Calculated properties

hybrid DFT (HSE06) predicts that La$_{3}$AlO (Pm-3m, no. 221) (+2.25% shear deformation between [110] and [001]) (remark: without LO-TO splitting) has a highest optical phonon frequency at Γ of 361 1/cm.

DFT (LDA) gives HfAuAl (F-43m) (remark: without LO-TO splitting) a highest optical phonon frequency at Γ of 265 1/cm.

PET-OMAD-S (machine-learned potential) predicts that ReAlPb (P4/nmm, no. 129) (remark: without LO-TO splitting) has a highest optical phonon frequency at Γ of 362 1/cm.

MACE-MPA-0 (machine-learned potential) predicts that TiRuRhGe (F-43m) (remark: without LO-TO splitting) has a highest optical phonon frequency at Γ of 216 1/cm.

DFT (r2SCAN) gives LaOBr (P4/nmm) (remark: without LO-TO splitting) a highest optical phonon frequency at Γ of 455 1/cm.

SevenNet-0 (machine-learned potential) predicts that AlB2-type ScB$_{2}$ (P6/mmm, no. 191) (remark: without LO-TO splitting) has a highest optical phonon frequency at Γ of 580 1/cm.

PET-OMAD-S (machine-learned potential) predicts that Hf$_{6}$NiGe$_{2}$ (P-62m, no. 189) (under uniaxial strain of +1% in the [0001] direction) (remark: without LO-TO splitting) has a highest optical phonon frequency at Γ of 225 1/cm.

DFT-PBEsol gives B2 NiAl (Pm-3m, no. 221) (remark: without LO-TO splitting) a highest optical phonon frequency at Γ of 304 1/cm.

PET-OMAD-S (machine-learned potential) predicts that ordered Ga$_{0.25}$Al$_{0.25}$In$_{0.5}$P$_{0.25}$As$_{0.75}$ (Pmm2, no. 25) (remark: without LO-TO splitting) has a highest optical phonon frequency at Γ of 338 1/cm.

SOGGA11 gives Ga$_{2}$NAs (P3m1, no. 156) (remark: without LO-TO splitting) a highest optical phonon frequency at Γ of 596 1/cm.

DFT-PBEsol predicts that Zn$_{2}$Cd$_{4}$SeTe$_{5}$ (P3m1, no. 156) (remark: without LO-TO splitting) has a highest optical phonon frequency at Γ of 215 1/cm.

DFT-PBEsol gives In$_{3}$PAs$_{2}$ (P3m1, no. 156) (remark: without LO-TO splitting) a highest optical phonon frequency at Γ of 305 1/cm.

DFT (r2SCAN) gives orthorhombic InVO$_{4}$ (+1.5% (100) biaxial strain, out-of-plane dimension fixed) (remark: without LO-TO splitting) a highest optical phonon frequency at Γ of 938 1/cm. When unstrained InVO4 (Cmcm) is measured, the highest zone-centre phonon is 918 cm⁻¹ (Raman).

DFT-PBEsol gives Mn$_{2}$Nb$_{5}$ (R-3m, no. 166) (remark: without LO-TO splitting) a highest optical phonon frequency at Γ of 267 1/cm.

rVV10 gives TeICl (P1, no. 1) (remark: without LO-TO splitting) a highest optical phonon frequency at Γ of 305 1/cm.

DFT (r2SCAN) gives In$_{2}$AlNAs$_{2}$ (I-4m2, no. 119) (remark: without LO-TO splitting) a highest optical phonon frequency at Γ of 432 1/cm.

rVV10 predicts that α-FeSi$_{2}$ (under uniaxial strain of +2% in the [001] direction) (remark: without LO-TO splitting) has a highest optical phonon frequency at Γ of 496 1/cm.

MACE-MPA-0 (machine-learned potential) gives LuScCu2O2Te2 (P4mm) (remark: without LO-TO splitting) a highest optical phonon frequency at Γ of 461 1/cm.

DFT-PBEsol gives Ca$_{4}$BiTe$_{2}$Br (I4/mmm, no. 139) (at a pressure of 0.5 GPa) (remark: without LO-TO splitting) a highest optical phonon frequency at Γ of 187 1/cm.

DFT (LDA) predicts that ZnO (-3% (10-10) biaxial strain, out-of-plane dimension fixed) (remark: without LO-TO splitting) has a highest optical phonon frequency at Γ of 594 1/cm. In the lab, ZnO (P63mc) shows a highest zone-centre phonon of 552 cm⁻¹ (the silent B1 mode, at 10 K, by inelastic neutron scattering, on a single crystal).

DFT-PBEsol gives NaAu$_{3}$ZrSe$_{4}$ (P-43m, no. 215) (remark: without LO-TO splitting) a highest optical phonon frequency at Γ of 273 1/cm.

DFT-PBEsol predicts that Rb$_{2}$TiCl$_{6}$ (R-3, no. 148) (in the Rb$_{2}$ZrCl$_{6}$ lattice) (remark: without LO-TO splitting) has a highest optical phonon frequency at Γ of 325 1/cm.

rVV10 gives AlSnSe$_{3}$ (P-31m, no. 162) (remark: without LO-TO splitting) a highest optical phonon frequency at Γ of 284 1/cm.

rVV10 predicts that CoBr$_{3}$ (C2/m, no. 12) (remark: without LO-TO splitting) has a highest optical phonon frequency at Γ of 276 1/cm.